Simulation summary

- sellaite (MgF$_{2}$), under biaxial strain of +3% in the (001) plane, other dimensions fixed: HSE06@PBE computed band gap 8.8 eV; vs measured: unstrained MgF2 (P42/mnm): band gap = 12.4 eV (reflectance)
- trigonal CrZrMoN$_{3}$ in P3m1: DFT-PBE (remark: not the ground state) density 7.502 g/cm³, mean distance to the nearest neighbour 2.135 Å, lattice constant a 3.121 Å, lattice constant c 7.379 Å, mean distance from the Mo site to its 6 nearest neighbours 2.203 Å
- cubic CuTe in F$\bar{4}$3m: DFT-PBEsol elastic constant C44 11.63 GPa, Poisson's ratio (Hill average) 0.450, longitudinal speed of sound in a polycrystal 3.378 km/s, transverse speed of sound in a polycrystal 1.020 km/s, elastic Debye temperature 119.4 K
- hexagonal Na$_{3}$Sb, +1.5% isotropic strain within the (0001) plane: hybrid DFT (HSE06) computed band gap 1.0 eV; vs measured: Na3Sb (hexagonal, Na3As type, P63/mmc): band gap = 1.1 eV (n-type)
- trigonal GeSi$_{5}$C$_{6}$ in P3m1, cell parameters taken from SnSi$_{5}$C$_{6}$: DFT-PBEsol elastic constant C33 448.4 GPa, elastic constant C44 145.7 GPa
- Mg4AlNbO8 in I-4: RPBE (remark: doubtful) hole mass (harmonic mean over directions) 3.140 m_e
- hexagonal Sc$_{2}$Ba$_{2}$CAs$_{2}$ in P$\bar{6}$m2: DFT-PBEsol density 4.711 g/cm³, mean distance to the nearest neighbour 2.706 Å, lattice constant a 4.030 Å, lattice constant c 13.19 Å, mean distance from the Ba site to its 4 nearest neighbours 3.094 Å
- cubic Laves phase Ni$_{2}$La, +1.5% isotropic strain within the (111) plane: DFT-PBE lowest optical phonon at the zone centre (negative if imaginary) 91.57 cm⁻¹
- CoRu in R-3m: DFT (LDA) (remark: not the ground state) magnetic moment 0.0 μB per atom
- zinc-blende AlAs: GW (G₀W₀@PBE) computed smallest direct gap 2.694 eV; vs measured: smallest direct gap = 3.1 eV (300 K, at Gamma)
- orthorhombic Hf$_{2}$YKS$_{6}$ in Amm2: DFT-PBEsol formation energy -1.5 eV per atom
- trigonal InAuSeTe in P3m1: DFT-PBE formation energy -0.2 eV per atom
- TaBGe2 in R3m, on the lattice of VBGe2: DFT-PBE mean distance to the nearest neighbour 2.483 Å, mean distance from the Ta site to its 4 nearest neighbours 2.394 Å
- trigonal In$_{3}$As$_{2}$Sb in P3m1, uniaxial [11$\bar{2}$0] strain of -1.5%: PET-OMat-S (machine-learned potential) energy relative to the unstrained cell 1.313 meV/atom, uniaxial stress, positive in tension -0.856 GPa
- cotunnite-type BaH$_{2}$, uniaxial [100] strain of +1.2%: CHGNet 0.3.0+D3(BJ) (machine-learned potential) volume 18 Å³ per atom; vs measured: unstrained BaH2 (Pnma): volume = 18.54 Å³/atom (diffraction)
- rhombohedral K$_{3}$SbTe$_{4}$ in R3c: PBEsol+D3(BJ) hole mass (harmonic mean over directions) 0.915 m_e
- CoSr$_{2}$O$_{2}$I$_{2}$, ultrathin sheet: RPBE+U magnetic moment 0.4 μB per atom
- hexagonal In$_{2}$MgSiO$_{6}$ in P$\bar{6}$m2: MACE-MPA-0+D3(BJ) (machine-learned potential) formation energy -2.1 eV per atom
- Ti3V3GaGe in R3: PET-OMAD-S (machine-learned potential) volume 14 Å³ per atom
- orthorhombic Co$_{3}$RuSi$_{8}$ in Cmmm: DFT (LDA) (remark: doubtful: it includes the strain energy of another functional's geometry) formation energy -0.5 eV per atom
- rhombohedral In$_{2}$O$_{3}$ in R$\bar{3}$: DFT-PBEsol volume 13 Å³ per atom; vs measured: In2O3 (R-3c): volume = 12.61 Å³/atom (diffraction)
- monoclinic NiCoGeSi in P2$_{1}$, uniaxial [010] strain of +2.4%: PET-OMAD-S (machine-learned potential) volume 12 Å³ per atom
- orthorhombic ordered Hf$_{0.25}$Ti$_{0.75}$O$_{2}$ in Immm, +2.4% isotropic strain within the (001) plane: DFT (r2SCAN) (remark: doubtful) energy relative to the unstrained cell 22.86 meV/atom
- beta-AgI in P63mc: MACE-MPA-0+D3(BJ) (machine-learned potential) volume 34 Å³ per atom; vs measured: volume = 34.03 Å³/atom (diffraction)